Computed values

We ran r2SCAN shifted to the HSE06 gap with spin–orbit coupling on monoclinic Cl₇Na₃Te (Cm, no. 8) and found that its refractive index at 25° from [001] at a wavelength of 589 nm is 1.95, its refractive index for 589 nm light polarised at an angle of 14° to the a-axis is 1.97 and its refractive index along the b axis at 589 nm is 2.01.
When ScMg2Al (Pmmm) is calculated with r²SCAN, the Sc 3d projected DOS at the Fermi level (states/eV per Sc atom) is 0.91 and the Al 3p projected DOS at the Fermi level (states/eV per Al atom) is 0.42.
When monoclinic CaCoF₅ (C2/m, no. 12) is calculated with r2SCAN+U, the E_f is -3.0 eV/atom.
When hexagonal HoInZn (P6₃/mmc, no. 194) is calculated with r²SCAN, the product of resistivity and electron mean free path along the least favourable axis is 24.7 ×10⁻¹⁶ Ω m².
We ran r2SCAN+rVV10 on monoclinic AcSc₂Te₆Tl₃ (C2/m, no. 12) and found that its atomic volume is 34 Å3/atom.
When tetragonal Ca₅Ni₂Sb (I4/mcm, no. 140) is calculated with r²SCAN, the interband ε2 at 0.5 eV is 34, the interband ε2 at 0.75 eV is 31, the interband ε2 at 1 eV is 24, the interband ε2 at 1.25 eV is 15, the interband ε2 at 1.5 eV is 11 and the interband ε2 at 2 eV is 12.
We ran r²SCAN on triclinic CaO₈P₂Th (P-1, no. 2) and found that its nearest-neighbour P–O distance is 1.53 Å, its nearest-neighbour Ca–O distance is 2.40 Å and its nearest-neighbour Th–O distance is 2.41 Å.
When the 193Ir Mössbauer spectrum of tetragonal Ca₂IrRuSi₂ (P-4m2, no. 115) is calculated with r²SCAN, the Ir isomer shift δ (vs. Ir metal) is 0.22 mm/s.
When orthorhombic GaNi₂O₇Sr₂Y (Ima2, no. 46) is calculated with r2SCAN+U, the energy above the convex hull is 51 meV atom⁻¹ and the mass density is 5.51 g/cc.
We ran r²SCAN on SrVSbO6 (P-31c) and found that its density of states effective mass for electrons is 1.9 m0, its conduction band effective density of states Nc at room temperature is 6.6e+19 cm^-3, its energy difference between the first and second conduction bands is 0.00 eV, its hole effective mass mh* is 8.1 m0, its hole DOS mass mdh is 21 m0 and its valence-band effective DOS at room temperature is 2.5e+21 cm^-3.
We ran r2SCAN+rVV10 on monoclinic GeORbSe₂Tl (C2/m, no. 12) and found that its electron effective mass along a direction 15° from [100] is 0.51 m0, its effective electron mass at 15° to the ab-plane normal is 0.98 m0 and its b-axis electron effective mass is 3.8 m0.
When rhombohedral La₂NiO₆Ru (R-3, no. 148) is calculated with r2SCAN+U, the mean La Bader volume is 17.5 Å3, the mean Ni Bader volume is 8.3 Å3, the mean Ru Bader volume is 10.3 Å3 and the mean O Bader volume is 11.5 Å3.
When BiZn2VO6 (P-1) is calculated with GW (G0W0 from r2SCAN), the computed band gap Eg is 4.7 eV. In the lab, it shows a band gap of 2.4 eV (powder, diffuse reflectance).
When trigonal HfI₆V (P-31m, no. 162) is calculated with HSE, the computed band gap Eg is 2.5 eV.
When rhombohedral OPPuZn (R-3m, no. 166) is calculated with r²SCAN, the EFG tensor eigenvalue Vzz for Zn is 3.08 ×10²¹ V/m², the EFG asymmetry parameter η at the Zn site is 0.08, the Zn quadrupolar coupling constant CQ (absolute value) is 9.07 MHz, the highest nuclear quadrupole resonance frequency of zinc is 2.72 MHz, the EFG tensor eigenvalue Vzz for P is 0.57 ×10²¹ V/m² and the EFG asymmetry parameter η at the P site is 0.40.
We ran r²SCAN on tetragonal CuHf₂Pt₉ (P4/mmm, no. 123) and found that its n(Hf 5d) per atom summed over filled states is 2.9, its band center ε_5d − EF of occupied Hf states is -3.88 eV, its n(Pt 5d) per atom summed over filled states is 8.9, its band center ε_5d − EF of occupied Pt states is -3.55 eV, its n(Cu 3d) per atom summed over filled states is 9.8 and its band center ε_3d − EF of occupied Cu states is -1.98 eV.